Computed values

Calculations on Zr2Ir2Al3Ga (Cm) (+1% biaxial strain in the (010) plane) with GGA-PBEsol yield a volume of 16.8 Å³/atom.
Calculations on monoclinic C₄H₇BrINTe₂ (Cc, #9) with HSE06 yield a calculated band gap of 2.74 eV.
Calculations on monoclinic ordered Tl₂S₀.₅Se₀.₅ (C2/m, #12) with r2SCAN+rVV10 yield a density of states within about 0.2 eV of the Fermi level of 0.061 states/eV per atom.
With r2SCAN+rVV10, we obtain for cubic Ru₁₁Si₅ (Pm3̄m, #221) a volume of 13.0 Å³/atom.
With MS1, we obtain for NpSn3 (P4/mmm) a density of states within about 0.4 eV of the Fermi level of 1.722 states/eV per atom and a largest spin moment on one atom of 3.851 μB. Measurements on NpSn3 (Pm-3m) find an ordered moment of 0.28 μB (for Np).
With MS-B86bl, we obtain for β-USi2 (P6/mmm) a volume of 17.4 Å³/atom. When it is measured, the volume is 20.08 Å³/atom (diffraction).
Calculations on trigonal Mg₃Cd₂ZnTe₆ (P3m1, #156) with MGGAC yield a hole mass (harmonic mean over directions) of 0.499 m_e.
Calculations on tetragonal Hf₂SnGeO₈ (I4̄m2, #119) with PET-OMAD-S+D3(BJ) (machine-learned potential) yield a volume of 12.1 Å³/atom.